DFT results

At the mBEEF level, Rb2MoOBr5 in I4mm shows a net spin moment of 0.11 μB/atom.
According to vdW-DF-cx, Hf2Mn3Fe in R-3m (+2% uniaxial strain along [0001]) has a net spin moment of 0.46 μB/atom.
According to GGA-PBEsol, Mn$_{2}$PtSn intermetallic in F$\bar{4}$3m (remark: not the ground state) has a net spin moment of 1.01 μB/atom.
At the r²SCAN level, the scandium manganese niobium oxide Sc$_{2}$MnNbO$_{7}$ in Cm shows a net spin moment of 0.36 μB/atom.
According to BLYP, MnFeNiGa intermetallic in F$\bar{4}$3m has a net spin moment of 1.01 μB/atom. Experiment gives it a saturation moment per atom of 0.8625 μB (5 K, SQUID magnetometry).
According to GGA-PBEsol, MnAl2Te4 in I-42m (+3.38% shear strain between [001] and [110]) has a net spin moment of 0.00 μB/atom.
At the vdW-DF-C09 level, Ag2FeVS4 in Amm2 (remark: not the ground state) shows a net spin moment of 0.11 μB/atom.
According to AM05, the cobalt aluminum gallium germanide Co$_{4}$Al$_{3}$GaGe$_{4}$ in I4mm has a net spin moment of 0.11 μB/atom.
At the GGA-PBEsol level, rutile MoO2 in P42/mnm shows a net spin moment of 0.62 μB/atom.
At the r²SCAN-L level, Mo$_{2}$Co$_{3}$Cu intermetallic in P$\bar{6}$m2 shows a net spin moment of 0.51 μB/atom.
At the r²SCAN+rVV10 level, the manganese mercury telluride Mn$_{3}$HgTe$_{4}$ in R3m (remark: not the ground state) shows a net spin moment of 1.88 μB/atom.
At the GGA-PBEsol level, DyTi$_{2}$Co$_{2}$ intermetallic in I4/mmm (+1.5% axial strain in the [100] direction) shows a net spin moment of 0.97 μB/atom.
At the r²SCAN level, tetragonal FeCo shows a net spin moment of 2.41 μB/atom. As measured, FeCo (CuZn type, Pm-3m) has a saturation moment per atom of 2.35 μB (0 K, ordered state).
At the r²SCAN level, FeCo4Ni in P3m1 shows a net spin moment of 1.78 μB/atom.
According to r²SCAN+rVV10, V$_{2}$MoS$_{5}$Te in P3m1 has a net spin moment of 0.21 μB/atom.
At the GGA-PBEsol level, MoAu5 in C2/m shows a net spin moment of 0.12 μB/atom.